hawleyite (CdS) by PW91 (remark: doubtful: it includes the strain energy of another functional's geometry) -> energy relative to the wurtzite structure 1.24 meV/atom
LaCuOS (P4/nmm), -3% uniaxial strain along [110] by DFT-PBEsol -> lattice constant a 3.895 Å, lattice constant c 8.484 Å, density 6.469 g/cm³, mean distance to the nearest neighbour 2.353 Å, shortest distance from S to its first shell of neighbours 2.375 Å, longest distance from S to its first shell of neighbours 2.375 Å [experiment: unstrained LaCuOS (P4/nmm): a = 4, c = 8.53 Å; unstrained LaCuOS (P4/nmm): density 6.14 g/cm³ (measured density)]
NbC (F-43m) by DFT-PBE -> density of states within about 0.2 eV of the Fermi level 0.502 states/eV per atom, mean Fermi velocity 5.288 10⁵ m/s, shear modulus (Hill average) 66.75 GPa, Young's modulus (Hill average) 180.7 GPa, elastic constant C11 285.1 GPa, elastic constant C12 166.7 GPa [experiment: NbC (Fm-3m): shear modulus 182 GPa, Young's modulus 580 GPa]
GaAlO3 (Pm-3m) by DFT-PBE -> calculated band gap 0.00 eV [experiment: GaAlO3 (alloy, R-3c): band gap 6.45 eV (film, XPS energy-loss onset)]
BeZn$_{2}$ (Amm2), +1% biaxial strain in the (100) plane, other dimensions held by MACE-MPA-0 (machine-learned potential) -> energy relative to the unstrained cell 1.308 meV/atom, mean in-plane stress, positive in tension 1.649 GPa
Al$_{3}$NiN (Pm-3m), on the lattice of Fe3NiN by DFT (LDA) -> net moment 0.00 μB per atom
PbCd$_{2}$S$_{2}$Se (P3m1) by DFT (r2SCAN) -> calculated band gap 1.45 eV
Ru$_{11}$Pt (Pmm2) by LAK -> density of states within about 0.4 eV of the Fermi level 0.838 states/eV per atom
ordered Sn$_{2}$Si$_{0.5}$Ge$_{0.5}$As$_{4}$ (Pm) by DFT (r2SCAN) -> density 4.831 g/cm³, mean distance to the nearest neighbour 2.496 Å, lattice constant a 10.59 Å, lattice constant b 4.043 Å, lattice constant c 10.73 Å, β of the conventional cell 118.5 °
CSi$_{7}$ (R3), -1.5% uniaxial strain along [11-20] by DFT-PBEsol -> volume 15.4 Å³ per atom
YBiO$_{2}$Te (I4mm) by DFT-PBE -> volume 20.1 Å³ per atom
SnZrGe2Si2N8 (Pm), -1.5% biaxial strain in the (010) plane by DFT (r2SCAN) -> calculated smallest direct gap 2.361 eV